Experiment gives CaMg2Bi2 (P-3m1) a = 4.73, c = 7.68 Å (Al2CaSi2 type, X-ray diffraction). We ran r2SCAN-L on trigonal CaMg2Bi2 (space group P-3m1) and found that its unit-cell parameter a is 4.743 Å and its lattice parameter c is 7.676 Å.

When Cs2NaBiCl6 (space group Fm-3m) (on the r2SCAN+rVV10 structure) is calculated with HSE06 with spin-orbit coupling, the calculated min. direct gap is 4.04 eV.

When WOF4 (space group P-1) is calculated with vdW-DF3-opt2, the unit-cell parameter a is 5.044 Å, the unit cell dimension b is 8.617 Å, the lattice parameter c is 8.644 Å, the angle between the b and c axes is 112.53 deg, the unit cell parameter beta is 93.80 deg and the unit-cell parameter γ is 93.91 deg.

In the lab, LuFeO3 (Pnma) shows a = 5.547, b = 7.565, c = 5.213 Å (diffraction, on the paper's own axes). When LuFeO3 orthoferrite is calculated with r2SCAN+U, the unit-cell parameter a is 5.553 Å, the unit cell dimension b is 7.588 Å and the lattice parameter c is 5.204 Å.

We ran hybrid DFT (HSE06) on Ni2In-type MnPtGa and found that its spin moment per Mn atom is 4.31 μ_B.

We ran r2SCAN+D3 on hexagonal Eu9MgB20O41S2 (space group P63/m) and found that its calculated bandgap is 0.00 eV.

When chalcopyrite CuFeS2 is calculated with DFT (r2SCAN) (remark: with PBEsol+U's ε∞), the highest phonon frequency as q → 0 including the nonanalytic term is 383 cm-1.

Experiment gives Na2SO3 (P-3) a = 5.44, c = 6.13 Å (G3_2). We ran RPBE on trigonal Na2SO3 (space group P-3) and found that its unit-cell parameter a is 5.634 Å and its lattice parameter c is 6.459 Å.

As measured, InSb (F-43m) has a highest zone-centre phonon of 180 cm⁻¹ (zinc blende, Raman spectroscopy). When InSb is calculated with DFT-PBE (remark: without LO-TO splitting), the maximum zone-center phonon frequency (no LO-TO splitting) is 165 cm-1.

When monoclinic Tl2SnS3 (space group C2/m) is calculated with DFT (r2SCAN), the unit-cell parameter a is 23.467 Å, the unit cell dimension b is 3.874 Å, the lattice parameter c is 7.465 Å and the unit cell parameter beta is 91.72 deg.

Experimentally, FeTe2 (Pnnm) has a = 5.29, b = 6.27, c = 3.86 Å (on the paper's own axes). When marcasite FeTe2 is calculated with revPBE, the unit-cell parameter a is 5.289 Å, the unit cell dimension b is 6.293 Å and the lattice parameter c is 3.918 Å.

When tetragonal NiTa2O6 (space group P42/mnm) is calculated with HSE06, corrected for spin-orbit coupling, the calculated bandgap is 4.44 eV.

When hexagonal Sc5Si3 (space group P63/mcm) is calculated with LAK, the V/N is 19.8 Å^3/atom.

Experimentally, TiH2 (Fm-3m) has a = 4.44 Å (fcc, made by self-propagating combustion synthesis, X-ray diffraction). We ran DFT-PBE on δ-TiH2 (space group Fm-3m) and found that its unit-cell parameter a is 4.421 Å.

We ran revPBE on ZnMoO4 (space group P-1) and found that its unit-cell parameter a is 7.132 Å, its unit cell dimension b is 8.614 Å, its lattice parameter c is 10.178 Å, its angle between the b and c axes is 99.82 deg, its unit cell parameter beta is 105.73 deg and its unit-cell parameter γ is 102.40 deg.

Measurements on CsSbS2 (P21/c) find a = 7.715, c = 7.059 Å (structure determination, on the paper's own axes). We ran LAK on monoclinic CsSbS2 (space group P21/c) and found that its unit-cell parameter a is 8.173 Å, its unit cell dimension b is 9.846 Å, its lattice parameter c is 7.084 Å and its unit cell parameter beta is 97.39 deg.

When SrO2 (I4/mmm) is measured, a = 3.56, c = 6.56 Å (C11 type). When SrO2 (space group I4/mmm) is calculated with revTPSS, the unit-cell parameter a is 3.533 Å and the lattice parameter c is 6.720 Å.

We ran optB86b-vdW on monoclinic CoPS3 (space group C2/m) and found that its total magnetic moment per atom is 0.00 μB per atom.

When α-TiAu is calculated with DFT-PBEsol, the formation enthalpy is -0.47 eV atom⁻¹.

Experiment gives Tc (P63/mmc) a bulk modulus of 281 GPa. When hcp Tc is calculated with vdW-DF-cx, the incompressibility is 323 GPa.

We ran vdW-DF2 on Cs2AgInCl6 double perovskite (space group Fm-3m) and found that its calculated min. direct gap is 0.91 eV.

Experimentally, Rb3Ti3O(PO4)3(P2O7) (Pca21) has a = 18.297, b = 6.304, c = 14.794 Å (orthorhombic, single crystal, 296.15 K, single-crystal XRD, on the paper's own axes). When orthorhombic Rb3Ti3O(PO4)3(P2O7) (space group Pca21) is calculated with DFT-PBE, the unit-cell parameter a is 18.634 Å, the unit cell dimension b is 6.375 Å and the lattice parameter c is 15.045 Å.

In experiments on Fe2P (P-62m), the ordered moment is 2.2 μB (for Fe, the largest, at the site with five P neighbours, by neutron diffraction). When hexagonal Fe2P (space group P-62m) is calculated with revPBE+D3, the spin moment per Fe atom is 2.11 μ_B.

Measurements on LiCl (Fm-3m) find a shear modulus of 19.26 GPa (rock salt, 295 K, Hill average of measured single-crystal constants, ultrasonic pulse), a Young's modulus of 47.97 GPa (NaCl structure, polycrystal, 298 K, Voigt-Reuss-Hill average of single-crystal constants, from single-crystal elastic constants), a Poisson's ratio of 0.244 (single crystal, 300 K), a C11 of 49.4 GPa (rock-salt, single crystal, 298 K) and a C12 of 22.6 GPa (300 K). We ran rev-vdW-DF2 on rock-salt LiCl and found that its isotropic shear modulus is 23.6 GPa, its effective isotropic Young modulus Y is 57.6 GPa, its isotropic Poisson's ratio is 0.220, its elastic stiffness constant C11 is 61.2 GPa, its elastic stiffness constant C12 is 20.9 GPa and its elastic stiffness constant C13 is 20.9 GPa.

We ran DFT-PBEsol on orthorhombic Cs3Cu2I5 (space group Pnma) and found that its formation enthalpy is -0.99 eV atom⁻¹.

We ran PBEsol with its own U and V on triclinic Tl4Nb2S11 (space group P-1) (on the r2SCAN+rVV10 structure) and found that its calculated bandgap is 1.41 eV.

When Cr2N (space group P-31m) is calculated with DFT-PBE, the spin moment per Cr atom is 0.91 μ_B.

We ran LAK on Pt and found that its total magnetic moment per atom is 0.53 μB per atom.

When CuBr (F-43m) is measured, the electronic permittivity is 4.08 (zincblende). We ran DFT (r2SCAN) on γ-CuBr (space group F-43m) (on the r2SCAN+rVV10 structure) and found that its electronic contribution to the dielectric constant is 5.12.

Experiment gives CdTeO3 (phase not stated) a band gap of 3.9 eV (direct). We ran r2SCAN+D3 on β-CdTeO3 (space group Pnma) and found that its calculated bandgap is 3.08 eV.

As measured, As2S3 (P21/c) has a formation enthalpy of -83 kJ/mol (orpiment, single crystal, 298 K). We ran PBE+D3 on orpiment (As2S3) (space group P21/c) and found that its formation enthalpy is -0.14 eV atom⁻¹.

We ran revTPSS on ThCr2Si2-type LaPd2As2 and found that its unit-cell parameter a is 4.278 Å and its lattice parameter c is 10.439 Å.